CsTlHfF6 (space group P312) by GGA-PBEsol -> orientationally averaged electronic relative permittivity εr,∞ 2.195, directionally averaged long-wavelength refractive index 1.481, optical anisotropy Δn (ne − no) -0.088
CuNiO2 (space group C2/m), -1% biaxial strain in the (001) plane by DFT-LDA -> total magnetic moment per atom 0.2 Bohr magnetons per atom
Rb4SSe (space group #123), (001) biaxial strain, ε = +1% by HSE (remark: without LO-TO splitting) -> highest optical phonon frequency at Γ 151 cm-1
SrBi2S4 (space group #63) by r²SCAN -> CBM effective mass 0.25 m0
Pb2CdS2Se (space group #8), (001) biaxial strain, ε = +2% by GGA-PBEsol (remark: doubtful) -> static k value 55
wurtzite-derived Zn2SbN3 (space group #36) by r2SCAN+D3(BJ) (remark: doubtful) -> orientationally averaged electronic relative permittivity εr,∞ 7.365, directionally averaged long-wavelength refractive index 2.714
NaGaH4 (space group Cmcm) by DD-RSH-CAM -> theoretical E_gap 7.8 eV
ScRuNiZn (space group #47) by PET-OMat-S (machine-learned potential) -> volume per atom 14 Å³ per atom
HgInAlTe4 (space group #82) by HLE17 -> CBM effective mass 0.15 m0
VRuFe4 (space group #216) by r²SCAN (remark: doubtful) -> mean density of states in a window of roughly ±0.2 eV centred on EF 1.122 states/eV per atom, spin polarization around the Fermi energy -70.73 %, largest on-site spin moment 2.759 μ_B
Li2BeSnS4 (space group #82) by GGA-PBEsol -> θD^el 339.6 K
KBe2BO3F2 (space group #155) by GGA-PBEsol -> volume per atom 12 Å³ per atom; vs lab value: volume = 11.78 Å³/atom (diffraction)
SiO2 (space group #20) by Vashishta (force field) -> volume per atom 14 Å³ per atom; vs lab value: volume = 15.08 Å³/atom (diffraction)
Ta (space group #229), uniaxial [111] strain of +1.2% by MS-PBEl -> in-plane ρ0 × λ (⊥ c) 4.140 10⁻¹⁶ Ω m², c-axis resistivity scaling figure of merit (ρ0λ) 4.107 10⁻¹⁶ Ω m², strain-induced change in total energy 1.246 meV/atom, σ_uniaxial (tensile > 0) 2.118 GPa
NaBi2TaO6 (space group #146), (10-10) biaxial strain, ε = -1.5% by DFT-LDA -> theoretical E_gap 3.0 eV
Hf2In (space group #194) by r²SCAN -> theoretical E_gap 0.0 eV
Ti2MoVN4 (space group #156), at the lattice parameters of Cr2MoVN4 by PBEsol+DMFT -> largest lasting magnetic moment of any d shell in the paramagnetic regime 0.305 μ_B, largest unscreened (instantaneous) d-shell local moment 1.771 μ_B, quasiparticle mass enhancement 1.243
Ag3CuAl2 (space group #6) by GGA-PBEsol -> wavenumber of the lowest-lying optical phonon at the Brillouin zone centre (negative if imaginary) 63.22 cm-1, electron-phonon coupling constant λ 0.323, electron mean free path at 300 K 16.24 nm
MnSiO3 (space group #51) by r2SCAN+rVV10 (remark: not the ground state; without LO-TO splitting) -> highest optical phonon frequency at Γ 1107 cm-1
BaCu2 (space group #191) by HSE -> wavenumber of the lowest-lying optical phonon at the Brillouin zone centre (negative if imaginary) 96.29 cm-1
TiSnO4 (space group #65) by PBE0 -> volume per atom 11 Å³ per atom
AgErTe2 (space group R-3m) by r²SCAN (remark: doubtful: the cell isn't fully relaxed) -> volume per atom 29 Å³ per atom
delafossite AgAlO2 (space group #166), under +1.5% shear between [0001] and [11-20] by r²SCAN -> mean NN distance 1.965 angstrom, shortest Al–neighbor distance in the first coordination shell 1.917 angstrom, maximum distance from Al to its first-shell neighbors 1.918 angstrom
SrPb5Te6 (space group #12), pressurized to 1.5 GPa by GGA-PBEsol -> wavenumber of the lowest-lying optical phonon at the Brillouin zone centre (negative if imaginary) 34.42 cm-1
YAgSe2 (space group #19) by PET-OMat-S (machine-learned potential) -> wavenumber of the lowest-lying optical phonon at the Brillouin zone centre (negative if imaginary) 31.93 cm-1
AgCd2GaTe4 (space group #121) by DD-r2SCANH -> theoretical E_gap 1.5 eV
CuHf2Bi3 (space group P-4m2) by GGA-PBEsol (remark: without LO-TO splitting) -> highest optical phonon frequency at Γ 146 cm-1
Mg2YNbO6 (space group #146) by r2SCAN+D3(BJ) (remark: doubtful: it includes the strain energy of another functional's geometry) -> formation energy from the elements -3.2 eV per atom
Ta2Cr (space group #129) by HSE -> wavenumber of the lowest-lying optical phonon at the Brillouin zone centre (negative if imaginary) 56.13 cm-1
LiAgPb2Cl6 (space group #146) by TASK -> theoretical E_gap 4.6 eV
alpha-O (space group C2/m), at 3 GPa by r2SCAN+D3(BJ) (remark: without LO-TO splitting) -> highest optical phonon frequency at Γ 1625 cm-1
Hf2TiN2 (space group #166) by HSE -> volume per atom 13 Å³ per atom